WGeSi [I4mm, #107] by HISS => volume 13.9 Å^3/atom
Mg₂AgInSe₄ [I4̄2m, #121], P = 2 GPa by PET-OMat-S+D3(BJ) (machine-learned potential) => volume 25.8 Å^3/atom
SrAg₃Ga₂ [P6/mmm, #191] by DFT (r2SCAN) => volume 20.9 Å^3/atom
scheelite-type ScVO4 [I41/a], -0.75% biaxial strain in the (001) plane by r2SCAN+rVV10 => volume 10.2 Å^3/atom [measured: unstrained ScVO4 (I41/amd): volume = 11.72 Å³/atom (diffraction)]